{"formula": "GeSi7", "sg": "P-4m2, no. 115", "xc": "DFT (r2SCAN)", "elastic Debye temperature [K]": 600.4}
{"formula": "AlInS3", "sg": "P63/mmc, no. 194", "xc": "PBE+D3(BJ)", "elastic Debye temperature [K]": 354.9}
{"formula": "HfGeO4", "sg": "C2/m, no. 12", "xc": "DFT (PBEsol)", "elastic Debye temperature [K]": 318.1}
{"formula": "RbTlH2", "sg": "P4/mmm, no. 123", "xc": "DFT (PBE)", "elastic Debye temperature [K]": 133.1}
{"formula": "ZrGeO4", "sg": "P2/c, no. 13", "xc": "DFT (PBE)", "elastic Debye temperature [K]": 435.2}
{"formula": "MgSiO3", "sg": "R3c", "xc": "DFT (PBE)", "elastic Debye temperature [K]": 960.0, "measured": "MgSiO3 (Pbca): Debye temperature = 732 K (single crystal, from elastic constants, mean sound speed from measured single-crystal elastic constants)"}